Computed values

When Pd9AlSn2 [P-3m1] is calculated with TM, the formation energy is -0.58 eV/atom. When PdCu4Bi [F-43m] is calculated with r²SCAN-L, the volume is 14.8 Å³/atom. When NaZr2PTe2 [R-3m] (on the lattice of NaZr2AsTe2) is calculated with r2SCAN meta-GGA, the density of states within about 0.2 eV of the Fermi level is 0.282 states/eV per atom. When BaSr2CaSe4 [P2/m] is calculated with PET-OMAD-S+D3(BJ) (machine-learned potential), the shear modulus (Hill average) is 28.75 GPa, the Young's modulus (Hill average) is 72.14 GPa, the Poisson's ratio (Hill average) is 0.255, the longitudinal speed of sound in a polycrystal is 4.266 km/s, the transverse speed of sound in a polycrystal is 2.448 km/s and the elastic Debye temperature is 263.7 K. When TiGeSi [Fdd2] is calculated with r²SCAN+rVV10, the density of states within about 0.2 eV of the Fermi level is 0.339 states/eV per atom. We ran rVV10 on LiSr2AgO4 [P4/mmm] (-1.5% uniaxial strain along [001]) and found that its volume is 14.1 Å³/atom. We ran r²SCAN+SOC on NaGeSb [P63mc] (+1% biaxial strain in the (0001) plane) and found that its energy relative to the unstrained cell is 1.444 meV/atom and its mean in-plane stress, positive in tension is 0.804 GPa. We ran PET-OMAD-S (machine-learned potential) on HfNb3Mo2N6 [P3m1] and found that its elastic constant C44 is 162.9 GPa, its Poisson's ratio (Hill average) is 0.286, its longitudinal speed of sound in a polycrystal is 7.137 km/s, its transverse speed of sound in a polycrystal is 3.909 km/s and its elastic Debye temperature is 595.2 K. When Ba2SiGeO6 [P21] is calculated with r2SCAN meta-GGA, the formation energy is -2.85 eV/atom. We ran PET-OMat-S (machine-learned potential) on AlB4P5 [R3m] and found that its lowest optical phonon at the zone centre (negative if imaginary) is 102.4 cm⁻¹. When Ni2In-type CaH2 [P63/mmc] (started as Cmcm) is calculated with DFT (PBEsol), the shear modulus (Hill average) is 36.58 GPa, the Young's modulus (Hill average) is 89.23 GPa, the energy relative to the Pnma structure is 43.15 meV/atom, the Poisson's ratio (Hill average) is 0.220 and the longitudinal speed of sound in a polycrystal is 6.842 km/s. We ran PET-OMAD-S+D3(BJ) (machine-learned potential) on Ca5As5P3 [Cm] and found that its shear modulus (Hill average) is 38.27 GPa, its Young's modulus (Hill average) is 93.50 GPa, its highest zone-centre vibration of the computed cell is 463.3 cm⁻¹, its energy of mixing from Ca5P8 and Ca5As8 in the C2/m structure is -13.29 meV/atom, its Poisson's ratio (Hill average) is 0.222 and its longitudinal speed of sound in a polycrystal is 5.290 km/s. When YZn2Al2 [I4/mmm] is calculated with PET-OMat-S (machine-learned potential), the shear modulus (Hill average) is 43.84 GPa, the Young's modulus (Hill average) is 111.1 GPa, the elastic constant C11 is 118.8 GPa, the elastic constant C12 is 56.31 GPa, the elastic constant C13 is 60.25 GPa and the elastic constant C33 is 126.1 GPa. When titanium dioxide [I-4] (on the lattice of GeO2) is calculated with DD-PBE0, the calculated smallest direct gap is 6.996 eV. In experiments on unstrained TiO2 (anatase, I41/amd), the smallest direct gap is 3.98 eV (experiment quoted from earlier work). We ran DFT-LDA on wurtzite cadmium telluride (+1.5% shear strain between [11-20] and [1-100]) and found that its lowest optical phonon at the zone centre (negative if imaginary) is 24.67 cm⁻¹. When orthorhombic SrCuO2 is calculated with HSE06 hybrid DFT, the volume is 13.9 Å³/atom.